Simulation summary

Formula  Space group  System  experiment  Functional  Remark  Result
Rh  -  -  density = 12.44 g/cm³ (298 K)  GGA-PBEsol  doubtful  density 12.67 g/cm^3
TaSe₂ (tantalum selenide)  -  atomically thin sheet, two layers, turned 180°, Se over Ta  -  MS2  -  mean density of states in a window of roughly ±0.2 eV centred on EF 0.790 states/eV per atom
Li2AgBi  F-43m  -  volume = 19.10 Å³/atom (diffraction)  GGA-PBE  -  volume per atom 20.0 A^3/atom
Ga₂InN₃ (gallium indium nitride)  P3m1, No. 156  -  -  GGA-PBEsol  -  unit cell dimension a 3.290 Å; length of lattice vector c 8.130 Å; density 6.455 g/cm^3; mean nearest-neighbour distance 1.968 Å; Ga–neighbour distance averaged over the 4 closest atoms 1.980 Å
InGaSeTe  -  sheet, two layers, turned 180°, Te over Se  -  r2SCAN+D3(BJ)  doubtful  valence band maximum below the vacuum level 6.01 eV
ZrSnSe₂S₂  Cm, No. 8  1 + 1 superlattice  -  r2SCAN+D3(BJ)  -  E_f -1.05 eV atom⁻¹
CoNiAs₂ (cobalt nickel arsenide)  P-3m1, No. 164  -  -  SevenNet-0 (machine-learned potential)  -  E_f -0.31 eV atom⁻¹
TaWSiGe  Pmm2, No. 25  1 + 1 superlattice  -  GGA-PBE  -  mean density of states in a window of roughly ±0.4 eV centred on EF 0.489 states/eV per atom
InAlSbAs  Pm, No. 6  2 + 2 superlattice  -  GGA-PBE  -  density 4.731 g/cm^3; mean nearest-neighbour distance 2.594 Å; unit cell dimension a 8.791 Å; b lattice parameter 4.377 Å; length of lattice vector c 12.35 Å; lattice angle β of the conventional cell 90.09 degrees
GaAlS₃ (gallium aluminum sulfide)  Cc, No. 9  -  -  r2SCAN+rVV10  -  calculated Eg 2.56 eV
TiTaWVC₂  Pm, No. 6  1 + 1 superlattice  -  PET-MAD-S 1.6 (machine-learned potential)  -  E_f -0.59 eV atom⁻¹
Mg₂AuAgZnCd  P3m1, No. 156  2 + 2 superlattice  -  PW91  doubtful: it includes the strain energy of another functional's geometry  E_f -0.26 eV atom⁻¹
VSe₂ (vanadium selenide)  P-3m1, No. 164  -  -  PBE+D3(BJ)  not the ground state  net spin moment 0.15 μB/atom
rhombohedral Sb  -  -  -  PBEsol+D3  doubtful: the k-mesh, or the interpolation on it, may be too coarse  mean density of states in a window of roughly ±0.4 eV centred on EF 0.176 states/eV per atom
CeHfO₄ (cerium hafnium oxide)  P4/nmm, No. 129  2 + 2 superlattice  -  MACE-MPA-0+D3(BJ) (machine-learned potential)  -  E_f -3.66 eV atom⁻¹
SnMgSiGeN₄  Pm, No. 6  2 + 2 superlattice  -  r²SCAN  -  density 4.902 g/cm^3; mean nearest-neighbour distance 1.856 Å; unit cell dimension a 5.009 Å; b lattice parameter 5.508 Å; length of lattice vector c 7.364 Å; lattice angle β of the conventional cell 91.48 degrees